DFT results

According to r²SCAN, MgZn5Se6 in Cm has a mean atomic volume of 23.3 A^3/atom.
According to r²SCAN+D3(BJ), In4PAsSb2 in Pmm2, #25 has a mean atomic volume of 30.5 A^3/atom.
According to BEEF-vdW, Mg2CdZn2O5 in R-3m, #166 (-0.75% axial strain in the [1-100] direction) has a mean atomic volume of 10.7 A^3/atom.
In the lab, unstrained CdO (Fm-3m) shows a volume of 12.94 Å³/atom (diffraction). According to mBEEF, CdO in Fm-3m (-1.5% biaxial strain in the (110) plane) has a mean atomic volume of 13.2 A^3/atom.
According to SevenNet-l3i5 (machine-learned potential), Ni5Pb in Cmmm, #65 has a mean atomic volume of 12.8 A^3/atom.
At the rigid-ion Morse (force field) level, GdCuO2 in P63/mmc, #194 (ε_biax = -2% in the (0001) plane) (remark: doubtful: it relaxed to a cell whose proportions differ from the given one's by over 8%) shows a mean atomic volume of 15.3 A^3/atom.
At the r²SCAN level, Ga2B2AsPSb2 in C2, #5 shows a mean atomic volume of 19.6 A^3/atom.
At the PET-OMat-S+D3(BJ) (machine-learned potential) level, K2ThCu2S4 in C2/m (at 4.5 GPa) shows a mean atomic volume of 20.4 A^3/atom.
At the PBEsol level, Mg2Ni4AsP3 in Amm2 shows a mean atomic volume of 13.6 A^3/atom.
According to PET-OMat-S (machine-learned potential), CdHgZn2Te4 in Cm, #8 has a mean atomic volume of 33.0 A^3/atom.
At the LDA level, RbIrF6 in R-3m shows a mean atomic volume of 14.5 A^3/atom.
At the r²SCAN level, WTaGe2Si2 in Cm, #8 shows a mean atomic volume of 14.7 A^3/atom.
At the r²SCAN-L level, KMnF2Cl2 in P4/mmm, #123 shows a mean atomic volume of 20.0 A^3/atom.
According to HSE06, CuInZrSe3 in P21/m, #11 has a mean atomic volume of 24.7 A^3/atom.
According to optB86b-vdW, CaNiSi3 in I4mm, #107 has a mean atomic volume of 16.1 A^3/atom.
At the HISS+SOC level, BaHBrCl in Pm (at 4 GPa) shows a mean atomic volume of 24.2 A^3/atom.